Simulation summary

| Compound | Symmetry | System | Method | Remark | Highest zone-center phonon [cm⁻¹] | measured |
|---|---|---|---|---|---|---|
| WPt | Pmma | - | r2SCAN | without LO-TO splitting | 186 | - |
| BaZrCu | P4/nmm | - | PBEsol | without LO-TO splitting | 179 | - |
| Hf2Pd3Ag | P4mm | - | BEEF-vdW | without LO-TO splitting | 179 | - |
| BaNiZn | P-6m2 | - | PET-OMat-S (machine-learned potential) | without LO-TO splitting | 172 | - |
| BaSbO3 | R-3 | - | r2SCAN | without LO-TO splitting | 606 | BaSbO3 (breathing-distorted cubic perovskite, Fm-3m): highest zone-centre phonon 672 cm⁻¹ (powder, Raman scattering) |
| GaAl5P5Sb | P3m1 | - | r2SCAN | without LO-TO splitting | 473 | - |
| SrAl2S4 (strontium thioaluminate) | I422 | -1.6% (110) biaxial strain | PBEsol | without LO-TO splitting | 518 | - |
| In3AlAsSb3 | P3m1 | with the lattice vectors of Ga3AlAsSb3 | PET-OMAD-S (machine-learned potential) | without LO-TO splitting | 362 | - |
| Sc3SiC | Pm-3m | - | PBEsol | without LO-TO splitting | 572 | - |
| MgGeSb2O8 | C2/m | - | r2SCAN | without LO-TO splitting | 833 | - |
| SrTi2Ir3 | P4/mmm | with the lattice vectors of LaTi2Ir3 | r2SCAN | without LO-TO splitting | 339 | - |
| N2O (nitrous oxide) | Pnma | P = 1 GPa | rVV10 | without LO-TO splitting | 2235 | - |
| Co2ZnGe2 | P-3m1 | - | PBEsol | without LO-TO splitting | 299 | - |
| HfTaNb2Ge2 | I4mm | - | PET-MAD-S 1.6 (machine-learned potential) | without LO-TO splitting | 287 | - |
| SrO (strontium oxide) | P63/mmc | - | r2SCAN | without LO-TO splitting | 319 | SrO (Fm-3m): highest zone-centre phonon 224 cm⁻¹ |
| Sc2SbBi | P63/mmc | +1% (0001) biaxial strain | SevenNet-l3i5 (machine-learned potential) | without LO-TO splitting | 201 | - |